- phi-AgIn2 [No. 140], ε = +1.5% along [001], all other strain components zero: HISS calculated E_gap 0.00 eV; vs experimental value: unstrained AgIn2 (C16, I4/mcm): band gap 0 eV (a metal, no gap)
- tetragonal BaAl2ZrO6 [No. 123]: GW (G0W0 from r2SCAN) calculated E_gap 3.03 eV
- orthorhombic Mo4CoPt2Ni [No. 38]: TM calculated E_gap 0.00 eV
- CuFeCl3I [P1]: hybrid DFT (HSE06) (remark: not the ground state) calculated E_gap 1.80 eV
- tetragonal BaCa3Mg4Bi4H4 [No. 107]: vdW-DF2 calculated E_gap 0.40 eV
- monoclinic ruthenium dioxide [No. 12]: hybrid DFT (HSE06) calculated E_gap 0.00 eV; vs experimental value: RuO2 (P42/mnm): band gap 0 eV (a metal, no gap)
- cubic neptunium dodecaboride [No. 225]: hybrid DFT (HSE06) calculated E_gap 0.00 eV
- tetragonal Mo2RuNiSi2 [No. 115]: DFT (r2SCAN) calculated E_gap 0.00 eV
- tetragonal Ru4IrPdGe2 [No. 115]: hybrid DFT (HSE06) calculated E_gap 0.00 eV
- orthorhombic Fe5Co2Ni [No. 35], ε_[100] = +2%, uniaxial: DFT (r2SCAN) calculated E_gap 0.00 eV
- rhombohedral CrBiTe2 [No. 166], external pressure of 3 GPa: hybrid DFT (HSE06) calculated E_gap 0.00 eV
- monoclinic In3Al2As2Sb3 [No. 8], +2% (001) biaxial strain: hybrid DFT (HSE06) calculated E_gap 0.72 eV
- monoclinic In2TiSe3 [No. 11], in the In2ZrSe3 lattice: r2SCANh (remark: doubtful) calculated E_gap 0.41 eV
- trigonal MoSbF6 [No. 143]: DFT (r2SCAN) (remark: not the ground state) calculated E_gap 2.20 eV
- tetragonal CsHBr2 [No. 140]: DD-r2SCANH calculated E_gap 7.34 eV
- tetragonal TiMoCu4Ag2 [No. 115]: HISS calculated E_gap 0.00 eV